Calculated properties

Crystal	Symmetry	System	Functional	Theoretical Eg (direct) [eV]	measured
MgZnO2	R-3m	(11-20) surface, 4.5 Å film	PBEsol	0.306	MgZnO2 (alloy, P63mc): band gap 4.5 eV (film)